First-principles data

triclinic AgTlSn2Cl6 (P1, No. 1), neutral Ag-on-Sn antisite defect (Ag_Sn) (6-fold site), calculated in a cell of 30 atoms; DFT (PBEsol); theoretical widest gap near the Fermi level 2.365 eV; theoretical gap between filled and empty levels 0.000 eV
Hg$_8$Cd$_2$S$_5$Se$_5$ (Cm); hybrid DFT (HSE06); theoretical widest gap near the Fermi level 0.362 eV; theoretical gap between filled and empty levels 0.362 eV
Ag$_2$S$_3$ (Fdd2), $\mathrm{Cu_{Ag}}$, 1-in-12 replacement; B1WC; theoretical widest gap near the Fermi level 2.092 eV; theoretical gap between filled and empty levels 2.092 eV
ZnCd$_3$S$_3$Te (P1), $\mathrm{In_{Cd}}$ (site 2 of 6), 1-in-12 replacement; DFT (r2SCAN); theoretical widest gap near the Fermi level 1.014 eV; theoretical gap between filled and empty levels 0.000 eV
MoSr$_2$BaN$_4$ (Pmn2$_1$), $\mathrm{O_{N}}$ (site 1 of 3), 1-in-16 replacement; MS2; theoretical widest gap near the Fermi level 1.849 eV; theoretical gap between filled and empty levels 0.279 eV
Au$_2$MgF$_8$ (P2$_1$/c), $\mathrm{Cl_{F}}$ (site 1 of 4), 1-in-32 replacement; r2SCAN+D3(BJ); theoretical widest gap near the Fermi level 2.209 eV; theoretical gap between filled and empty levels 2.209 eV
MgCd2STe2 (Cm); hybrid DFT (HSE06); theoretical widest gap near the Fermi level 1.692 eV; theoretical gap between filled and empty levels 1.692 eV
kesterite Cu2ZnGeS4 (I-4), Sn substituting for Ge, 1 in 4; DSH; theoretical widest gap near the Fermi level 2.102 eV; theoretical gap between filled and empty levels 2.102 eV [experiment: undoped Cu2ZnGeS4 (I-4): band gap = 2.25 eV (single crystal, spectroscopic ellipsometry at room temperature)]
InCuSiO$_4$ (Imma); hybrid DFT (HSE06); theoretical widest gap near the Fermi level 1.595 eV; theoretical gap between filled and empty levels 1.595 eV
MgCdZn4O6 (P3); GW (G0W0@r2SCAN); theoretical widest gap near the Fermi level 1.970 eV; theoretical gap between filled and empty levels 1.970 eV
KHgC2N2I (Cmcm), neutral I-on-Hg antisite, 28-atom cell; DD-RSH-CAM (remark: doubtful: a missing or small moment may come from starting with too little spin, or none); theoretical widest gap near the Fermi level 4.357 eV; net spin moment of the cell 0.000 μB; largest spin moment on one atom 0.000 μB
Zn$_2$SSe (Pm), $\mathrm{Cl_{S}}$ (site 1 of 3), 1-in-6 replacement; DFT (r2SCAN); theoretical widest gap near the Fermi level 1.950 eV; theoretical gap between filled and empty levels 0.000 eV
In7Te10 (R32), Ga substituting for In (site 3 of 3), 1 in 14; hybrid DFT (HSE06); theoretical widest gap near the Fermi level 1.657 eV; theoretical gap between filled and empty levels 1.657 eV
β-silver aluminium oxide, $\mathrm{Li_{Al}}$, 1-in-8 replacement; HSEsol; theoretical widest gap near the Fermi level 1.240 eV; theoretical gap between filled and empty levels 0.605 eV; net spin moment of the cell 2 μB; largest spin moment on one atom 0.319 μB [experiment: undoped AgAlO2 (Pna21): band gap = 2.83 eV]
Zn$_3$S$_2$Se (P6$_3$mc), $\mathrm{P_{S}}$ (site 1 of 2), 1-in-16 replacement; DFT (PBEsol); theoretical widest gap near the Fermi level 1.484 eV; theoretical gap between filled and empty levels 0.000 eV
RbCl2F (Cm), Br substituting for F, 1 in 9; r2SCAN0; theoretical widest gap near the Fermi level 4.836 eV; theoretical gap between filled and empty levels 4.836 eV
rhombohedral KNbO3 (R3m), Zn substituting for Nb, 1 in 7; DFT (r2SCAN); theoretical widest gap near the Fermi level 2.698 eV; theoretical gap between filled and empty levels 0.000 eV
Pb$_5$S$_2$Se$_2$Te (Cm), $\mathrm{Sb_{Pb}}$ (next to 3 S and 3 Se), 1-in-15 replacement; hybrid DFT (HSE06); theoretical widest gap near the Fermi level 0.796 eV; theoretical gap between filled and empty levels 0.000 eV
Zn$_4$MgO$_5$ (Immm), $\mathrm{Cd_{Zn}}$ (site 1 of 2), 1-in-20 replacement; r2SCAN+SOC; theoretical widest gap near the Fermi level 1.855 eV; theoretical gap between filled and empty levels 1.855 eV [experiment: Mg0.2Zn0.8O (wurtzite, P63mc): band gap = 3.58 eV (film, 300 K, UV-Vis transmittance and reflectance)]
HfZrO$_4$ (hafnium zirconate) (I4$_1$md), $\mathrm{Sb_{Hf}}$, 1-in-4 replacement; hybrid DFT (HSE06); theoretical widest gap near the Fermi level 2.704 eV; theoretical gap between filled and empty levels 1.032 eV; net spin moment of the cell 1 μB; largest spin moment on one atom 0.206 μB
monoclinic indium digermanate, $\mathrm{Re_{In}}$, 1-in-6 replacement; PBE0 (remark: doubtful: the moment doesn't fit the electron count, so bands are partly filled on this k-mesh); theoretical widest gap near the Fermi level 2.057 eV; theoretical gap between filled and empty levels 0.000 eV; net spin moment of the cell 2.5 μB; largest spin moment on one atom 2.500 μB [experiment: undoped In2Ge2O7 (C2/m): band gap = 4.43 eV]
Al$_3$Ga$_5$P$_8$ (Pm), $\mathrm{Sn_{P}}$ (site 1 of 8), 1-in-16 replacement; DFT (LDA) (remark: doubtful: the moment doesn't fit the electron count, so bands are partly filled on this k-mesh); theoretical widest gap near the Fermi level 0.314 eV; theoretical gap between filled and empty levels 0.000 eV
ZrS$_3$ (zirconium trisulphide), $\mathrm{Cl_{S}}$ (3-fold site) in a sheet, doped with 8.33% chlorine; HSEsol (remark: doubtful); theoretical widest gap near the Fermi level 0.315 eV; net spin moment of the cell 0.333 μB; largest spin moment on one atom 0.140 μB
H$_2$Cd$_2$O$_3$, nanosheet; hybrid DFT (HSE06); theoretical widest gap near the Fermi level 2.454 eV; theoretical gap between filled and empty levels 2.454 eV
NbTaAl$_2$O$_8$ (Cm), neutral $\mathrm{He_{i}}$, supercell of 36 atoms; hybrid DFT (HSE06); theoretical widest gap near the Fermi level 5.323 eV; theoretical gap between filled and empty levels 5.323 eV
scheelite-type barium tungsten oxide (I4$_1$/a), $\mathrm{Bi_{W}}$, 1-in-4 replacement; DFT (LDA); theoretical widest gap near the Fermi level 2.191 eV; theoretical gap between filled and empty levels 0.000 eV
hafnon (hafnium(IV) silicate), $\mathrm{Br_{O}}$, 1-in-24 replacement; GW (G0W0@r2SCAN) (remark: doubtful); theoretical widest gap near the Fermi level 2.914 eV [experiment: undoped HfSiO4 (amorphous): band gap = 6.0 eV]
SbSeCl, nanosheet; HISS; theoretical widest gap near the Fermi level 2.103 eV; theoretical gap between filled and empty levels 2.103 eV
BiScO$_3$ (P$\bar{1}$), neutral $\mathrm{Sc_{Bi}}$, supercell of 30 atoms; TM (remark: doubtful: the cells may differ in a second way, such as a distortion that only some of them made, so their differences needn't come from the stated change); theoretical widest gap near the Fermi level 2.453 eV; theoretical gap between filled and empty levels 2.453 eV
BSiPN$_4$ (R3); hybrid DFT (HSE06); theoretical widest gap near the Fermi level 5.663 eV; theoretical gap between filled and empty levels 5.663 eV
Ge$_2$Si$_7$C (Imm2); HISS; theoretical widest gap near the Fermi level 0.754 eV; theoretical gap between filled and empty levels 0.754 eV
Li$_4$NCl (C2/m), $\mathrm{Co_{Li}}$ (6-fold site), biaxially strained by -1.5% in the ordered crystal's own (10$\bar{1}$0) plane, 1 out of 16; DFT (PBEsol); theoretical widest gap near the Fermi level 0.673 eV; theoretical gap between filled and empty levels 0.241 eV